Crystal  Space group  Case  lab value  Theory  Remark  Result
Cu3Pd4  R3, no. 146  -  -  PBEsol  without LO-TO splitting  highest zone-center phonon frequency 234 cm-1
RhGaS  Pmn21  -1% uniaxial strain along [010]  -  PBEsol  -  lowest optical phonon at the zone centre (negative if imaginary) 85.14 cm⁻¹
V2S5  P21/m, no. 11  +0.5% (001) biaxial strain  -  rVV10  -  volume 21.0 Å³/atom
TiO2  I4/mmm, no. 139  -  TiO2 (rutile, P42/mnm): highest zone-centre phonon = 826 cm⁻¹ (Raman)  r2SCAN  without LO-TO splitting  highest zone-center phonon frequency 1007 cm-1
Zn3MgSeTe3  Pmm2, no. 25  -  -  PBEsol  -  volume 27.6 Å³/atom
PdAuAgIn  I-4m2  -2.4% biaxial strain in the (100) plane  -  HISS  -  volume 17.2 Å³/atom
HfGeS4  I41/a  -  -  AM05  doubtful: it includes the strain energy of another functional's geometry  formation energy -0.74 eV/atom
Pb2TeI2  R-3m, no. 166  -  -  AK13  -  calculated smallest direct gap 2.508 eV
YScN2  Pmmm, no. 47  -  -  PET-OMAD-S (machine-learned potential)  -  formation energy -1.94 eV/atom
AlNb3C  Pm-3m, no. 221  -  -  PET-OMat-S (machine-learned potential)  -  lowest optical phonon at the zone centre (negative if imaginary) 147.9 cm⁻¹
Na3LuCl6  R3  -  -  PBEsol  -  calculated smallest direct gap 5.362 eV
Ca2WO5  C2/c  -  -  PBEsol  -  volume 13.0 Å³/atom
ScAuO2  R-3m  -  -  PBEsol on HSE06 bands + spin-orbit coupling  -  electron mobility at 300 K (mean over directions) 117.0 cm²/(V s); electron mobility at 300 K (in the basal plane) 145.5 cm²/(V s); electron mobility at 300 K (along c) 59.98 cm²/(V s); hole mobility at 300 K (mean over directions) 87.38 cm²/(V s); hole mobility at 300 K (in the basal plane) 113.3 cm²/(V s); hole mobility at 300 K (along c) 35.62 cm²/(V s)
TiSr2O4  Pbam, no. 55  -  -  PET-MAD-S 1.6+D3(BJ) (machine-learned potential)  -  bulk modulus 127 GPa
WC-type ZrS  P-6m2  +2% biaxial strain in the (10-10) plane, other dimensions held  -  HISS  -  lowest optical phonon at the zone centre (negative if imaginary) 296.5 cm⁻¹
Ti5Te  Cmmm, no. 65  4 GPa  -  SG4  -  volume 16.6 Å³/atom
Cs2TeBr4I2  I4/mmm, no. 139  -  -  r2SCAN  -  lattice constant a 8.105 Å; lattice constant c 11.22 Å; density 4.356 g/cm³; mean distance to the nearest neighbour 3.062 Å; mean distance from Cs to its 12 nearest neighbours 4.027 Å
GaSc3N4  Cmmm, no. 65  -0.5% (010) biaxial strain  -  HSE06  -  calculated smallest direct gap 1.578 eV
MnMg3Se2Te2  R3m, no. 160  -  -  TM  not the ground state  formation energy -0.82 eV/atom
RhV2C  R3m, no. 160  -  -  PBEsol  -  elastic constant C13 171.3 GPa; elastic constant C33 470.6 GPa; elastic constant C44 89.42 GPa; Drude plasma energy (mean over directions) 4.195 eV; Drude plasma energy (in the basal plane) 4.748 eV; Drude plasma energy (along c) 2.776 eV
Ba3Ga2O6  I4/mmm  -  -  vdW-DF-C09  doubtful: it includes the strain energy of another functional's geometry  formation energy -2.61 eV/atom
MgSiPAs  I212121, no. 24  -  -  r2SCAN  -  lowest optical phonon at the zone centre (negative if imaginary) 103.7 cm⁻¹; mean electronic relative permittivity 8.195; long-wavelength refractive index (mean over directions) 2.863
NiCu2W  P4/mmm, no. 123  -  -  r²SCAN+rVV10  -  density of states within about 0.2 eV of the Fermi level 1.224 states/eV per atom; mean Fermi velocity 2.690 10⁵ m/s
NbScSr2O6  C2/m, no. 12  -  -  MACE-MPA-0+D3(BJ) (machine-learned potential)  without LO-TO splitting  highest zone-center phonon frequency 784 cm-1
HgCdSe2  R3m, no. 160  -  -  r2SCAN  -  volume 29.2 Å³/atom
BaCdW2O8  I-4m2  -  -  PBEsol  doubtful  hole mass (harmonic mean over directions) 2.382 m_e
Cu3Hg2Zn  P-3m1, no. 164  -  -  HSE06  -  calculated band gap 0.00 eV
CsKLiP  R3m  -  -  HSE06  -  lattice constant a 4.713 Å; density 2.295 g/cm³; mean distance to the nearest neighbour 3.038 Å
Hf4CN  Cmmm, no. 65  -  -  r2SCAN  -  volume 15.8 Å³/atom
HgLaSi  I41md, no. 109  -  -  PBEsol  -  volume 24.0 Å³/atom
Hf2SnSiO8  P2/m, no. 10  -  -  MACE-MPA-0 (machine-learned potential)  -  volume 11.4 Å³/atom
GaCdSbTe  R3m, no. 160  -  -  optB88-vdW  -  elastic constant C44 15.83 GPa; Poisson's ratio (Hill average) 0.294; longitudinal speed of sound in a polycrystal 3.416 km/s; transverse speed of sound in a polycrystal 1.843 km/s; elastic Debye temperature 190.0 K